Simulation summary

Q: What does DFT-r2SCAN give for a neutral Cu vacancy in AgCuGa2Se4 (I-4)?
A: The change in total cell magnetization due to one vacancy is 0.00 Bohr magnetons.

Task: estimate the DFT-r2SCAN result for CrB-type SrSi (Cmcm).
Answer: heat of formation -0.5 eV per atom
In experiments on SrSi (Cmcm), the formation enthalpy is -103.4 kJ/mol, or -0.5358 eV/atom (powder, 298 K, Knudsen effusion mass spectrometry and weight loss).

Q: What does r2SCANh give for BaHf₄N₆ (Cmcm, #63)?
A: The calculated Eg^dir is 1.33 eV, the calculated band-gap energy (incl. SOC) is 1.31 eV, the D_calc is 10.45 g/cm3 and the E_hull (compound itself excluded from the hull) is 18 meV per atom.

Task: estimate the DFT-r2SCAN result for Gd₂CoGe₂ (C2/m, #12).
Answer: shear modulus 60 GPa and tensile modulus 145 GPa

Task: estimate the DFT-r2SCAN result for Cu₂ZnSiO₄ (Pmn2₁, #31) (no spin).
Answer: D_calc 5.35 g/cm3 and cohesive energy per atom 4.76 eV per atom

Task: estimate the DFT-PBEsol result for ordered Zr₀.₇₅Ti₀.₂₅N (R-3m, #166).
Answer: D_calc 7.01 g/cm3 and electronic density of states at the Fermi level N(EF) 0.34 per eV per atom

Task: estimate the DFT (LDA) result for Ti₅N₂ (C2/c, #15).
Answer: bulk modulus B 194 GPa

Q: What does DFT-r2SCAN give for a (01-12)-oriented surface of L11 NiCu (R-3m, #166)?
A: The r2SCAN E_ads(NH₃, molecular) is -0.83 eV.

Task: estimate the r2SCAN+rVV10 result for a (20-21)-oriented surface of Sc₂BiSe (P6₃/mmc, #194).
Answer: surface energy γ 1.0 J m-2

Q: What does r2SCAN+rVV10 give for SmCrO₄Br (C2/m, #12)?
A: The atomic volume is 17 Å^3/atom.

Q: What does DFT-r2SCAN give for a (010)-oriented surface of Pr₂SiN₃ (Cmce, #64)?
A: The E_vac − EF is 3.2 eV.

Task: estimate the DFT-r2SCAN result for the (10-13) surface of ScHf3Zr2 (P-62m).
Answer: surface energy γ 2.0 J m-2

Task: estimate the DFT-r2SCAN result for a (001)-oriented surface of yttrium indium oxide (Pnma, #62).
Answer: surface energy γ 1.4 J m-2

Task: estimate the r2SCAN+rVV10 result for Li₂ZnGe₃ (P3m1, #156).
Answer: atomic volume 17 Å^3/atom

Task: estimate the r2SCAN+rVV10 result for a (010)-oriented surface of HfPd₅ (C2/m, #12).
Answer: E_vac − EF 4.7 eV

Task: estimate the DFT-r2SCAN result for the neutral La vacancy in La₂FeGaO₆ (P2₁/c, #14) (La-rich).
Answer: formation enthalpy 10.3 eV

Task: estimate the DFT-r2SCAN result for ordered La₃PSe₁.₅S₀.₅ (C2/m, #12).
Answer: bulk modulus B 75 GPa

Q: What does DFT-r2SCAN give for Sr₃AlHO₄ (I4/mcm, #140)?
A: The D_calc is 4.65 g/cm3, the E_hull (compound itself excluded from the hull) is -24 meV per atom and the cohesive energy per atom is 5.27 eV per atom.

Q: What does r2SCAN+rVV10 give for Cu₂PdGa (P4/mmm, #123)?
A: The magnetization M is 0.0 μB/atom.

Task: estimate the DFT-r2SCAN result for a (001)-oriented surface of Pd₃Cu₃Ga₂ (Pmmm, #47).
Answer: surface energy γ 1.6 J m-2

Task: estimate the DFT-r2SCAN result for Mo₃Mn₃B₄ (Amm2, #38).
Answer: bulk modulus B 250 GPa

Task: estimate the DFT-r2SCAN result for SrSc₂S₄ (Pnma, #62).
Answer: shear modulus 43 GPa and tensile modulus 109 GPa

Task: estimate the r2SCAN, from the Fermi surface result for Y4IrCu3 (Pmm2).
Answer: ⟨ħω_p⟩ 3.40 eV

Task: estimate the DFT-r2SCAN result for InNb₆Te₈ (P-6, #174).
Answer: heat of formation -0.5 eV per atom